DFT results

formula, space group, case, functional, remark, result, observed
RuSr2H6, #225, +3% biaxial strain in the (001) plane, LDA, -, "energy relative to the unstrained cell 7.467 meV/atom; mean in-plane stress, positive in tension 3.485 GPa", -
NbMoO4, #113, -, vdW-DF2, -, volume 12.2 Å³/atom, -
NbF4, #139, +1% uniaxial strain along [100], vdW-DF2, -, volume 14.2 Å³/atom, -
zinc-blende CdTe, #216, +2.25% shear strain between [001] and [110], bond-order (force field), -, energy relative to the unstrained cell 1.064 meV/atom; shear stress 0.445 GPa, -
Ag2HgI4, P-42m, -, GFN1-xTB (tight binding), -, volume 38.4 Å³/atom, volume 36.41 Å³/atom (diffraction)
ordered In0.5Ga0.5N, #160, at 8 GPa, PBE0-1/3, -, calculated smallest direct gap 2.764 eV, "In0.5Ga0.5N (alloy, wurtzite, P63mc): band gap 1.75 eV (film, 295 K, optical absorption)"
HgPtTi, #129, -, GGA-PBEsol, -, density of states within about 0.2 eV of the Fermi level 0.898 states/eV per atom; shear modulus (Hill average) 37.54 GPa; Young's modulus (Hill average) 102.7 GPa; elastic constant C11 174.3 GPa; elastic constant C12 138.1 GPa; elastic constant C13 110.3 GPa, -
Al3Ga2BiAs6, #156, on the lattice of InGa2Al3As6, HISS, -, calculated smallest direct gap 1.038 eV, -
Au2NiIn, I4/mmm, on the lattice of Au2AgIn, r²SCAN, -, density of states within about 0.2 eV of the Fermi level 0.546 states/eV per atom; mean Fermi velocity 7.283 10⁵ m/s; largest spin moment on one atom 0.000 μB, -
SnCd4S5, #44, -, GGA-PBEsol, -, hole mass (harmonic mean over directions) 2.644 m_e, -
ZnSn2HgTe4, #12, -, rev-vdW-DF2, -, density of states within about 0.2 eV of the Fermi level 0.385 states/eV per atom, -
AlNb, #227, -, r²SCAN, without LO-TO splitting, top optical phonon 311 cm-1, -
Cs2Te5, #12, -, GGA-PBEsol, doubtful: the gap is so narrow that the bands may be inverted, mean electron mass 0.11 m_e, -
Al4YAg, #71, on the lattice of MgYAl4, r²SCAN+rVV10, -, calculated band gap 0.00 eV, -
ordered Zr0.5Ti0.5N, #51, -, r²SCAN+D3(BJ), -, volume 10.8 Å³/atom, -
RuNiPd8V2, #12, -, WC, -, density of states within about 0.4 eV of the Fermi level 1.114 states/eV per atom, -
SnSeTe, #164, +3% biaxial strain in the (0001) plane, LDA (VWN), doubtful, density of states within about 0.2 eV of the Fermi level 0.736 states/eV per atom, -
Na2RbBN2, #139, -, WC, -, mean electron mass 0.39 m_e, -
LiO, #136, -, HSE, -, calculated smallest direct gap 5.905 eV, "LiO (P63/mmc): optical gap 3.0 eV (powder, 295 K, UV/Vis diffuse reflectance)"
IrSbP, P21/c, +1.5% biaxial strain in the (001) plane, r²SCAN, -, lowest optical phonon at the zone centre (negative if imaginary) 99.91 cm⁻¹, -
L12 NiPt3, #221, +2.25% shear strain between [110] and [001], vdW-DF-C09, -, net moment 0.31 μB/atom, -
Ni2CuTa4, #65, -, r²SCAN+rVV10, -, volume 14.6 Å³/atom, -
Lu4NO3, Pm-3m, on the lattice of Sc4NO3, r²SCAN, -, calculated band gap 0.00 eV, -
Sr2TeBr2, #166, "+2.25% uniaxial strain along [0001], other dimensions held", rVV10, -, lowest optical phonon at the zone centre (negative if imaginary) 52.23 cm⁻¹, -
AlSc2YN4, #166, -1.6% biaxial strain in the (10-10) plane, HSE, -, calculated band gap 1.07 eV, -
Cd3MgSe3Te, #156, on the lattice of MgZn3Se3Te, r²SCAN, without LO-TO splitting, top optical phonon 346 cm-1, -
Sr2ZnAlIn2, P1, -, GGA-PBEsol, -, volume 26.0 Å³/atom, -
HfSn2Te6, #12, -, r²SCAN+rVV10, without LO-TO splitting, top optical phonon 176 cm-1, -
Sn3S2BrCl, Cm, -, LDA, doubtful: it includes the strain energy of another functional's geometry, energy of formation -0.73 eV/atom, -
BiScKCsSe4, #10, -, PET-OMAD-S (machine-learned potential), -, volume 29.1 Å³/atom, -
MnAuNi, I4mm, -, PET-OMat-S (machine-learned potential), not the ground state, elastic constant C11 143.5 GPa; elastic constant C12 150.6 GPa; elastic constant C13 119.8 GPa; elastic constant C33 175.9 GPa; elastic constant C44 80.69 GPa, -
AlGa4In2Sb7, #44, -, PET-OMAD-S+D3(BJ) (machine-learned potential), -, volume 29.2 Å³/atom, -